Simulation summary

formula, symmetry, theory, result, measured
BaCrF4, Fddd, r2SCAN+U, magnetic moment per atom 0.67 μ_B/atom, -
NbMnP, Pnma, r2SCAN, largest atomic magnetic moment 2.48 Bohr magnetons; saturation magnetic polarisation Js 0.00 T; absolute spin polarisation at the Fermi level 0.0 %; FM stabilisation energy against the most favourable competing order -95 meV per magnetic atom, "ordered moment 1.2 μB (orthorhombic Pnma, for Mn, earlier magnetic structure determination)"
ferric orthophosphate (FePO4), P63, r2SCAN+U, calculated bandgap 3.21 eV, -
rocksalt common salt, Fm-3m, DD-r2SCANH, "bandgap difference (lowest direct − fundamental, DD-r2SCANH) 0.00 eV", -